DFT results

r²SCAN+U run on K2NaMnF6 in #139 (remark: the magnetic order is undecided) finished: net moment = 0.4 μB per atom
PBE run on YOs4B4 in P42/nmc finished: calculated band gap = 0.0 eV
r²SCAN+rVV10 run on Cs2ThBr6 in #164 finished: volume = 38 Å³ per atom
r²SCAN run on CsNF6 in #166 finished: energy of formation = -0.8 eV per atom
vdW-DF-cx run on LiSmS2 in R-3m finished: volume = 21 Å³ per atom
r²SCAN run on TaMnB in #189 finished: bulk modulus = 306 GPa, shear modulus = 216 GPa, Young's modulus = 524 GPa
r²SCAN run on Gd2S3-type Y2O3 in Pnma finished: volume = 13 Å³ per atom [observed: Y2O3 (Ia-3): volume 14.81 Å³/atom (diffraction)]
r²SCAN run on CuSnF7 in #107 finished: density = 4.56 g/cm³, energy above competing phases = 109 meV/atom, cohesive energy = 3.52 eV/atom
r²SCAN+rVV10 run on K2NiHgH6 in #225 finished: density = 4.34 g/cm³, energy above competing phases = 34 meV/atom, cohesive energy = 2.37 eV/atom
r²SCAN run on Pb2SnF6 in #15 finished: net moment = 0.0 μB per atom
r²SCAN run on BaSrMgIrO6 in F-43m finished: net moment = 0.0 μB per atom
HSE06 run on Cs2S in #194 finished: calculated least direct gap = 3.33 eV
r²SCAN run on TlSc(SO4)2 in #164 finished: volume = 16 Å³ per atom
r²SCAN run on Nb4WN3H2 in #187 finished: density = 9.70 g/cm³, energy above competing phases = 117 meV/atom, cohesive energy = 6.04 eV/atom, states at Fermi level = 0.37 per eV per atom
a learned potential (on structures that it relaxed and DFT didn't) run on NaYCl4 in P2/c, ion: Na, by: vacancy, directions: 1 finished: migration barrier for Na by vacancies, by a learned potential = 0.47 eV
PBE run on CuCr2O4 in #227 finished: volume = 10 Å³ per atom [observed: CuCr2O4 (I41/amd): volume 10.13 Å³/atom (295 K, diffraction)]
r²SCAN+U run on PbBiFeTiO6 in #44 finished: calculated band gap = 2.1 eV
PBE run on KCo2Te2 in #139 finished: largest atomic moment = 0.88 μB, magnetisation = 0.19 T, size of the spin polarisation at Fermi level = 24 %, lead of parallel spins over the best other order = 5 meV per magnetic atom
r²SCAN run on YZrCu2In in #136 finished: energy of formation = -0.4 eV per atom
PBE run on RhSi in #14 finished: energy of formation = -0.8 eV per atom [observed: RhSi (P213): formation enthalpy -122.17 kJ/mol]
HSE06 run on tetragonal BaO2 in I4/mmm finished: volume = 17 Å³ per atom [observed: volume 16.52 Å³/atom (diffraction)]
r²SCAN run on Ba4Bi2O in I4/mmm finished: net moment = 0.0 μB per atom
PBE run on TlBS2 in #15, no spin finished: volume = 23 Å³ per atom [observed: TlBS2 (R-3m): volume 20.49 Å³/atom (diffraction)]
r²SCAN run on CoPS in P21/c finished: bulk modulus = 160 GPa